Computed values

According to r2SCAN+rVV10, C8H8Cl2N4 in P-1 has an elastic constant (C11) of 18.1 GPa, an elastic constant (C12) of 6.7 GPa, an elastic constant (C13) of 9.6 GPa, an elastic constant (C22) of 33.5 GPa, an elastic constant (C23) of 5.9 GPa and an elastic constant (C33) of 23.1 GPa.
At the r2SCAN meta-GGA level, AgSrP3O9 in P-1, No. 2 shows an elastic constant (C45) of 1.6 GPa, an elastic constant (C46) of 1.7 GPa and an elastic constant (C56) of 1.7 GPa.
At the r2SCAN meta-GGA level, SnIn2Mg8 in C2/m, No. 12 shows an elastic constant (C46) of -0.1 GPa.
According to r2SCAN meta-GGA, Zn3SrBa2F12 in R-3m, No. 166 has an elastic constant (C11) of 101 GPa, an elastic constant (C12) of 57.4 GPa, an elastic constant (C13) of 50.0 GPa, an elastic constant (C33) of 112 GPa, an elastic constant (C44) of 19.6 GPa and an elastic constant (C14) of 6.0 GPa.
At the r2SCAN meta-GGA level, Ba8Sn2Bi in C2/m shows an elastic constant (C46) of -0.6 GPa.
At the r2SCAN+rVV10 level, NdSb in Fm-3m, No. 225 shows an elastic constant (C11) of 155 GPa, an elastic constant (C12) of 15.2 GPa and an elastic constant (C44) of 24.1 GPa.
According to r2SCAN+U, FeZnBaF7 in P2_1/c, No. 14 has an elastic constant (C46) of -7.4 GPa.
As measured, Tl3AsSe3 (R3m) has a C11 of 33.9 GPa (acoustic velocity), a C33 of 37.2 GPa (acoustic velocity) and a C44 of 8.15 GPa (acoustic velocity). At the r2SCAN+rVV10 level, Tl3AsSe3 in R3m, No. 160 shows an elastic constant (C11) of 34.1 GPa, an elastic constant (C12) of 18.5 GPa, an elastic constant (C13) of 21.3 GPa, an elastic constant (C33) of 35.1 GPa, an elastic constant (C44) of 8.4 GPa and an elastic constant (C14) of 1.2 GPa.